DFT results

silver arsenate (P-43n), at p = 4 GPa; PBEsol; volume 13.6 A^3/atom [experimental value: Ag3AsO4 (P-43n) at ambient pressure: volume = 14.31 Å³/atom (diffraction)]
Nb₄ZrC₄ (I4/m), at the lattice parameters of Hf₄ZrC₄; r2SCAN; DOS near E_F (about ±0.2 eV) 0.436 states/eV per atom
MgCo2Cd (P4/mmm); MACE-MPA-0 (machine-learned potential) (remark: not the ground state); formation energy 0.26 eV/atom
hexagonal lanthanum oxide; DD-r2SCANH; calculated E_g^dir 6.176 eV [experimental value: La2O3 (C-form, Ia-3): optical gap = 5.6 eV (film, onset of strong absorption, UV absorption edge)]
Fe₇Co₂Al₃ (Immm), Immm ordered phase, 67% dissimilar pairs; PBEsol; magnetization M 1.37 Bohr magnetons per atom
silver tetracyanoborate (P-43m); HSE06; strong optical absorption onset E_onset at 10 μm⁻¹ 6.118 eV; reflectivity R(λ = 589 nm) 4.639 %; refractive index n (λ = 589 nm) 1.549; k (589 nm) 0.000; refractive index n (λ = 193 nm) 1.883; k (193 nm) 0.464
BaHfSe₃ (I4/mcm); PBEsol; electron effective mass 0.28 m0
Rb2CoF6 (Fm-3m), on the lattice of Cs2CoF6; PBEsol; magnetization M 0.11 Bohr magnetons per atom
W₅Ag₃ (Cmm2); EAM (force field) (remark: without LO-TO splitting); highest-frequency Γ mode without LO–TO splitting 229 cm-1
KInSe₂ (I-42d); PBEsol (remark: doubtful: the cell is unstable against strain in DFT); elastic stiffness c11 53.54 GPa; elastic stiffness c12 21.36 GPa; elastic stiffness c13 15.68 GPa; elastic stiffness c33 15.87 GPa; elastic stiffness c44 8.49 GPa
CoAu₅ (Cmmm), at the lattice parameters of CoPt₅; PBEsol; average distance from each atom to its closest neighbor 2.690 Å; average distance from the Au site to its 12 nearest neighbors 2.735 Å
Mg₂GdAu (I4/mmm); PBEsol+U; volume 20.4 A^3/atom
CoNi3 (P-6m2), +1.5% biaxial strain in the (0001) plane, other dimensions held; HSE06; magnetization M 1.12 Bohr magnetons per atom [experimental value: unstrained CoNi3 (Fm-3m): saturation moment per atom = 0.9 μB (extrapolated to 0 K and infinite field, magnetic induction)]
CrFe2Si3 (Cmmm); r2SCAN; Hill-averaged Poisson ratio 0.231; v_L (polycrystal) 7.838 km/s; transverse elastic wave velocity in the polycrystal 4.638 km/s; Debye temperature from elastic constants 640.4 K
C₂H₆Cl₂SO (P2₁); HSE06+D3; density 1.533 g/cc; average distance from each atom to its closest neighbor 1.317 Å; unit-cell parameter a 5.709 Å; lattice parameter b 7.300 Å; lattice parameter c 7.902 Å; β (conventional cell) 101.3 deg
LiLu₂NbO₆ (P2₁/c); HSE06; volume 11.7 A^3/atom
ReRh₅Ni₂ (I4/mmm); r2SCAN; volume 13.2 A^3/atom
Cs₂VBr₄I₂ (I4/mmm); PBEsol; formation energy -1.34 eV/atom
InAl₃AsPSb₂ (I2₁2₁2₁), at the lattice parameters of InGa₃AsPSb₂; HSE12s; calculated E_g^dir 1.699 eV
CsLaTe₂ (P6₃/mmc); r2SCAN; m_h* (harmonic average over directions) 0.695 m0; arithmetic mean of the Voigt and Reuss shear moduli 14.32 GPa; Hill-averaged Young's modulus 36.27 GPa; elastic stiffness c11 43.61 GPa; elastic stiffness c12 17.30 GPa
FeAlSn (I4mm), +2.25% equibiaxial strain in (001), other strain components zero; LAK (remark: doubtful); mean biaxial stress (tension positive) -0.282 GPa
Sc₃InB₂N₆ (Amm2); r2SCAN; volume 10.9 A^3/atom
HfCr₃N₂ (P4mm); PBEsol (remark: doubtful); min. optical phonon freq. at Γ (imag. as negative) 132.7 cm-1
AuHgF₅ (C2/m); PBEsol; volume 16.9 A^3/atom